- TiGe in Fm-3m: DFT-PBE theoretical electronic band gap 0.00 eV
- Ta2SbVO10 in Pm: DFT (LDA) ⟨d⟩ from the Sb site to its 6 NNs 1.966 Å
- VNb2TaO8 in Cmm2: DFT-PBEsol cell volume per atom 11.3 Å3/atom
- Sc3BN4 in P2_1/m: DFT-PBEsol electron band mass 0.47 m_0
- ScYN2 in P4/mmm: DFT (LDA) (remark: without LO-TO splitting) highest Γ-point phonon frequency 542 1/cm
- MoTe4Br, sheet, +1% uniaxial strain in its plane, at right angles to a shortest lattice vector: HSE06@PBE theoretical electronic band gap 1.49 eV
- Bi2Te2S, sheet, +3.6% uniaxial strain along a shortest lattice vector: RPBE+D3 (remark: without LO-TO splitting) highest Γ-point phonon frequency 210 1/cm
- Zn2SnGeO6 in R3, -3% isotropic strain within the (10-10) plane: rigid-ion Morse (force field) elastic strain energy 23.97 meV atom⁻¹, average in-plane stress (tensile positive) -12.89 GPa
- ZrMo2N3 in C2/m: DFT-PBE theoretical electronic band gap 0.00 eV
- SnSi2Ge3 in I-4m2: MACE-MPA-0 (machine-learned potential) incompressibility 64 GPa
- Ba2HfPbO6 in Cmmm, lattice fixed to that of Sr2HfPbO6: DFT (LDA) mean nearest-neighbour distance 2.218 Å, ⟨d⟩ from the Ba site to its 5 NNs 2.909 Å
- marcasite-type osmium diantimonide: DFT-HSE06 theoretical electronic band gap 0.96 eV [measured: band gap 0.21 eV (powder, 298 K, diffuse reflectance)]
- La2Ag3Ni3Al4 in Amm2: vdW-DF-C09 cell volume per atom 17.8 Å3/atom
- Ta2CrC3 in Immm: DFT-PBEsol ΔH_f -0.40 eV atom⁻¹
- LiAuSe in P63/mmc: BLYP theoretical electronic band gap 0.00 eV
- NiAs-type titanium monosulfide, +3% strain along [11-20], no Poisson relaxation: DFT-PBEsol lowest q = 0 optical phonon frequency ν_opt (minus sign if imaginary) 240.9 1/cm
- rock-salt niobium carbide in Fm-3m: DFT-PBEsol mean density of states in a window of roughly ±0.2 eV centred on E_F 0.360 states/eV per atom, ⟨v_F⟩ 8.205 10⁵ m/s, isotropic shear modulus μ (Hill approximation) 222.4 GPa, E_VRH 542.4 GPa, elastic stiffness coefficient c11 721.7 GPa, elastic stiffness coefficient c12 121.9 GPa [measured: shear modulus 167 GPa (average shear modulus), Young's modulus 580 GPa, C11 620 GPa (rock salt, single crystal), C12 200 GPa (rock salt, single crystal)]
- rock-salt titanium nitride in Fm-3m, +2% [001] uniaxial strain: DFT-PBEsol (remark: without LO-TO splitting) highest Γ-point phonon frequency 540 1/cm
- GeBi2Te4 in R3m, lattice fixed to that of GeIn2Te4: r2SCAN+rVV10 mean nearest-neighbour distance 2.976 Å, ⟨d⟩ from the Bi site to its 6 NNs 3.105 Å
- In2GeSiO7 in C2/m, C2/m order with 100% unlike pairs: DFT-r2SCAN (remark: doubtful) m_h* (harmonic average over directions) 3.526 m_0
- RbLaIrO4 in I4mm: DFT (LDA) theoretical electronic band gap 0.00 eV
- CdSnSe2 in P4mm: rev-vdW-DF2 mean density of states in a window of roughly ±0.2 eV centred on E_F 0.231 states/eV per atom, ⟨v_F⟩ 4.066 10⁵ m/s
- WMoGe2Si2 in Amm2: MACE-MPA-0 (machine-learned potential) cell volume per atom 14.4 Å3/atom
- In3GaN3As in Amm2, +4.5% shear strain between [001] and [100]: GFN1-xTB (tight binding) elastic strain energy 2.389 meV atom⁻¹, σ_shear 0.983 GPa